Crystal & Symmetry & System & Method & Remark & Result & experiment \\
\hline
orthorhombic Cu2CdSnSe2Te2 & Fmm2, No. 42 & Ag substitutional on Cu (Ag(Cu)), substituted fraction x = 1/8 & optB88-vdW & doubtful: it includes the strain energy of another functional's geometry & substitution energy 0.16 eV & - \\
rhombohedral NiCr2TiO6 & R3, No. 146 & neutral Ti-on-Cr antisite defect (Ti(Cr)) (site 1 of 2), cell size N_atoms = 40 & SCAN+rVV10 & - & net spin moment of the cell 14 μB; largest spin moment on one atom 2.887 μB & - \\
(110) orthorhombic PdNi3B2 surface & Fmm2, No. 42 & t_film = 3.7 Å & r2SCAN & - & work function 4.73 eV & - \\
orthorhombic Pd3Ag2Sn & Cmmm, No. 65 & - & PBEsol & - & elastic Debye temperature 281.8 K & - \\
CaPtZnAl2 & I4mm & (100) surface, 6.2 Å film & r2SCAN & - & surface energy 1.20 J/m2 & - \\
monoclinic Ca3Pd2As4 & C2/m, No. 12 & neutral Ca-site vacancy (V(Ca)) (site 1 of 2), cell size N_atoms = 36 & rev-vdW-DF2 & doubtful & density of states within about 0.4 eV of the Fermi level 0.392 states/eV per atom & - \\
monoclinic Al2TaNbO8 & C2, No. 5 & neutral O-site vacancy (V(O)) (site 2 of 4), cell size N_atoms = 24 & HSE06 & - & theoretical widest gap near the Fermi level 2.446 eV; theoretical gap between filled and empty levels 1.836 eV & - \\
monoclinic BaSrBiCl & Cm, No. 8 & - & HSE06 & - & theoretical band gap 1.40 eV & - \\
(100) monoclinic ordered InP0.4As0.6 surface & C2, No. 5 & t_film = 19.0 Å & HSE06 & - & theoretical band gap 1.30 eV & InP0.4As0.6 (alloy, F-43m): band gap 0.79 eV (film, 77 K, photoluminescence) \\
orthorhombic Cu5AgZnO8 & Immm, No. 71 & - & r2SCAN & - & volume 12.7 Å³/atom & - \\
ZrWN & P4/nmm & neutral N interstitial, 24-atom cell, from the pure elements & PBEsol & - & formation energy -3.19 eV & - \\
tetragonal CaNiAgGe & P4/nmm, No. 129 & - & PET-OMat-S (machine-learned potential) & - & shear modulus (Hill average) 14.55 GPa; Young's modulus (Hill average) 40.01 GPa; elastic constant C11 84.06 GPa; elastic constant C12 32.12 GPa; elastic constant C13 44.28 GPa; elastic constant C33 69.35 GPa & - \\
tetragonal LaRhSn5 & P4/mmm, No. 123 & - & HSE06 & - & density of states within about 0.4 eV of the Fermi level 0.401 states/eV per atom & - \\
(11-20) rhombohedral V2IrC surface & R3m, No. 160 & t_film = 7.1 Å & PBEsol & - & density of states within about 0.2 eV of the Fermi level 0.901 states/eV per atom & - \\
C15 TaV2 & Fd-3m, No. 227 & Bi substitutional on Ta (Bi(Ta)), 25% Bi doping & vdW-DF-cx & - & density of states within about 0.4 eV of the Fermi level 1.075 states/eV per atom & - \\
(001) orthorhombic V11Co surface & Immm, No. 71 & t_film = 6.1 Å & PBEsol & - & work function 4.90 eV & - \\
(110) tetragonal Zr2TaFe surface & P4mm, No. 99 & t_film = 8.8 Å & LDA & - & magnetic moment 0.08 μB/atom & - \\
(001) tetragonal NbGa surface & I41/amd, No. 141 & t_film = 9.8 Å & LDA & doubtful & work function 4.13 eV & - \\
Ta6W5Ru & Immm & (001) surface, 20.3 Å film & N12 & doubtful & density of states within about 0.2 eV of the Fermi level 0.632 states/eV per atom & - \\
monoclinic AgCu2O4 & C2/c, No. 15 & F substitutional on O (F(O)), substituted fraction x = 1/16 & LDA & - & density of states within about 0.4 eV of the Fermi level 0.456 states/eV per atom & - \\
tetragonal Ru2PtGa3 & P4/mmm, No. 123 & Co substitutional on Ru (Co(Ru)), substituted fraction x = 1/8 & HSE06 & doubtful & substitution energy 0.94 eV & - \\
tetragonal Ir3CuAl4 & P4/mmm, No. 123 & neutral interstitial N atom (N(i)), cell size N_atoms = 32 & SOGGA & doubtful: the average over energy may be far from the value at the Fermi level itself, and can even change the other way & density of states within about 0.4 eV of the Fermi level 0.221 states/eV per atom & - \\
RhPtPd4 & - & (001) slab, roughly 13 angstroms thick, using the ordered phase's crystallographic axes, outermost palladium atoms replaced by copper & HSE12s & doubtful & work function 4.61 eV & - \\
monoclinic ordered GaSe0.75S0.25 & C2/m, No. 12 & neutral Se-on-Ga antisite defect (Se(Ga)) (site 4 of 4), cell size N_atoms = 32 & r2SCAN+rVV10 & - & net spin moment of the cell 1 μB; largest spin moment on one atom 0.379 μB & - \\